DFT results

| formula | space group | case | measured | theory | computed E<sub>gap</sub> [eV] |
|---|---|---|---|---|---|
| Y<sub>8</sub>Al<sub>7</sub>SbO<sub>24</sub> | No. 2 | - | - | r²SCAN0 | 4.68 |
| K3Al2As3 | P21/m | - | - | r²SCAN+rVV10 | 1.81 |
| In<sub>3</sub>(PO<sub>4</sub>)<sub>2</sub> | No. 220 | - | - | HSE06 | 4.56 |
| LaMgNi3B | P6/mmm | - | - | r²SCAN+rVV10 | 0.00 |
| PbB<sub>2</sub>Se<sub>4</sub> | No. 97 | - | - | DD-RSH-CAM with spin-orbit coupling | 1.84 |
| Sc<sub>2</sub>Sb | No. 129 | - | - | HSE06 | 0.00 |
| Al<sub>7</sub>SbSi<sub>16</sub>O<sub>42</sub>(O<sub>2</sub>)<sub>3</sub> | No. 1 | - | - | HSE06 | 5.56 |
| CaIn<sub>2</sub>O<sub>4</sub> | No. 227 | - | CaIn2O4 (orthorhombic, Pnma): band gap = 3.88 eV (powder, diffuse reflectance) | HSE06 | 3.57 |
| RbLaW<sub>2</sub>O<sub>8</sub> | No. 12 | - | - | HSE06 | 5.21 |
| ZnBe<sub>2</sub>Se<sub>3</sub> | No. 9 | - | - | G0W0 with spin-orbit coupling | 4.02 |
| SbSiTe3 | R-3 | - | band gap = 0.6 eV (powder, optical absorption edge) | an optimally tuned hybrid with spin-orbit coupling | 0.60 |
| Ag3AsTe2S2 | C2 | - | - | HSE06 | 1.09 |
| NaScS<sub>2</sub> | No. 194 | non-spin-polarized | - | r2SCAN | 2.03 |
| CaZn<sub>15</sub>Ta<sub>8</sub>N<sub>24</sub> | No. 1 | - | - | r²SCANh | 3.49 |
| SrRh<sub>4</sub>Sb<sub>12</sub> | No. 204 | - | - | r2SCAN | 0.00 |
| CaYAlO4 | I4mm | - | - | HSE06 | 5.14 |
| HgAlI<sub>4</sub> | No. 2 | - | - | HSE06 | 2.82 |
| PtCr<sub>2</sub>O<sub>8</sub> | No. 147 | - | - | HSE06 | 2.57 |
| Mg31WC48 | Cm | - | - | HSE06 | 1.33 |
| GaAlSb2 | R3m | - | - | DD-RSH-CAM with spin-orbit coupling | 0.94 |
| AgZn<sub>2</sub>AlTe<sub>4</sub> | No. 121 | - | - | an optimally tuned hybrid with spin-orbit coupling | 2.24 |
| Ba<sub>3</sub>La<sub>4</sub>O<sub>9</sub> | No. 146 | - | - | HSE06 | 4.38 |
| Ba3Al2P4 | C2/c | - | - | HSE06 with spin-orbit coupling | 1.76 |
| Sr<sub>7</sub>CaTi<sub>6</sub>Ir<sub>2</sub>O<sub>24</sub> | No. 3 | - | - | HSE06 | 1.55 |